Computed values

* WN2 in P-6m2, +2.4% biaxial strain in the (10-10) plane, other dimensions held: r²SCAN (remark: without LO-TO splitting) highest optical phonon frequency at Γ 938 cm⁻¹
* SrAgSi3 in I4mm, #107, +2.4% biaxial (110) strain at constant perpendicular cell length: PET-MAD-S 1.6 (machine-learned potential) (remark: without LO-TO splitting) highest optical phonon frequency at Γ 323 cm⁻¹
* CdZn4SSe4 in I-4m2, #119: PET-OMAD-S+D3(BJ) (machine-learned potential) (remark: without LO-TO splitting) highest optical phonon frequency at Γ 303 cm⁻¹
* Co2NiAl in P4/mmm, #123, at a pressure of 6 GPa: MACE-MPA-0 (machine-learned potential) (remark: without LO-TO splitting) highest optical phonon frequency at Γ 336 cm⁻¹
* Ag2MgGeS2Te2 in Fmm2, #42: PET-OMat-S (machine-learned potential) (remark: without LO-TO splitting) highest optical phonon frequency at Γ 297 cm⁻¹
* Rb4Li2BiSb in Amm2, #38, uniaxial ε_[001] = +3%, ε_⊥ = 0: r²SCAN (remark: without LO-TO splitting) highest optical phonon frequency at Γ 407 cm⁻¹
* KAu2P2 in I4/mmm, #139: PET-MAD-S 1.6 (machine-learned potential) (remark: without LO-TO splitting) highest optical phonon frequency at Γ 386 cm⁻¹
* NiAs-type ScTe: HSE (remark: without LO-TO splitting) highest optical phonon frequency at Γ 214 cm⁻¹
* Pb3Sn3S4Se2 in P3m1, #156: PET-OMat-S (machine-learned potential) (remark: without LO-TO splitting) highest optical phonon frequency at Γ 220 cm⁻¹
* stannite-type Cu2ZnSiTe4, at a pressure of 3 GPa: GGA-PBEsol (remark: without LO-TO splitting) highest optical phonon frequency at Γ 364 cm⁻¹
* Ca2PF in Pmmn, +2% biaxial strain in the (001) plane: GGA-PBEsol (remark: without LO-TO splitting) highest optical phonon frequency at Γ 325 cm⁻¹
* ceria (CeO2) in Fm-3m, +3% shear strain between [001] and [110]: r²SCAN (remark: without LO-TO splitting) highest optical phonon frequency at Γ 437 cm⁻¹ [lab value: unstrained CeO2 (cubic fluorite, Fm-3m): highest zone-centre phonon = 462 cm⁻¹ (powder, Raman spectroscopy)]